First-principles data

## GaP1−xAsx (x = 0.893) (P63mc), randomly mixed alloy
r2SCAN meta-GGA results
volume: 22 Å³ per atom

## InxGa1−xAs (x = 0.889) (F-43m), randomly mixed alloy
r2SCAN+rVV10 results
volume: 27 Å³ per atom

## SrVI4 (C2/m)
r2SCAN+U+rVV10 results
volume: 38 Å³ per atom

## LaAuGe1−xSnx (x = 0.25) (P63mc), randomly mixed alloy
r2SCAN meta-GGA results
volume: 25 Å³ per atom

## TiTa3O6 (R-3)
r2SCAN+U results
volume: 13 Å³ per atom

## Na2Se3 (Pnma)
r2SCAN meta-GGA results
volume: 25 Å³ per atom

## AlN0.967Sb0.033 (P63mc), random alloy
r2SCAN meta-GGA results
volume: 11 Å³ per atom

## SrRuP (P4/nmm)
r2SCAN+rVV10 results
volume: 24 Å³ per atom

## Ni0.492Rh0.508 (Fm-3m), random alloy
r2SCAN meta-GGA results
volume: 12 Å³ per atom

## HgxZn1−xSe (x = 0.371) (F-43m), randomly mixed alloy
r2SCAN+rVV10 results
volume: 25 Å³ per atom

## InxSc1−xTaO4 (x = 0.75) (P2/c), randomly mixed alloy
r2SCAN meta-GGA results
volume: 12 Å³ per atom

## TiTe3 (titanium tritelluride) (Cmcm)
r2SCAN+rVV10 results
volume: 28 Å³ per atom

## Ir1−xAlx (x = 0.254) (Fm-3m), randomly mixed alloy
r2SCAN meta-GGA results
volume: 14 Å³ per atom

## Ca3Ga2N4 (C2/c)
r2SCAN meta-GGA results
volume: 14 Å³ per atom

## Co2SeS (P2)
r2SCAN+rVV10 results
volume: 18 Å³ per atom

## Rb2HfSb2O6 (C2/m)
r2SCAN+rVV10 results
volume: 20 Å³ per atom

## Zr2Si0.25Ir0.75 (I4/mcm), randomly mixed alloy
r2SCAN meta-GGA results
volume: 20 Å³ per atom

## ScInTe2 (R3m)
r2SCAN+rVV10 results
volume: 30 Å³ per atom

## Ti0.75Zr2.25Si (P42/n), randomly mixed alloy
r2SCAN meta-GGA results
volume: 20 Å³ per atom

## Ti3AlN (Pm-3m)
r2SCAN meta-GGA results
volume: 14 Å³ per atom

## Pb0.233Sc0.767Se (Imm2), random alloy
r2SCAN+rVV10 results
remark: The cell didn't keep the structure that is given, since its atoms moved up to 3.8 Å from their sites and it was strained by 18%, so its values are those of a distorted form
volume: 24 Å³ per atom

## Y2Mo4O15 (P21/c)
r2SCAN meta-GGA results
volume: 16 Å³ per atom
measured: volume = 15.79 Å³/atom (293 K, diffraction)

## Pt3In0.75Zn0.25 (Pm-3m), randomly mixed alloy
r2SCAN meta-GGA results
volume: 16 Å³ per atom

## CuCo(PO4)2 (P21/m)
r2SCAN meta-GGA results
volume: 12 Å³ per atom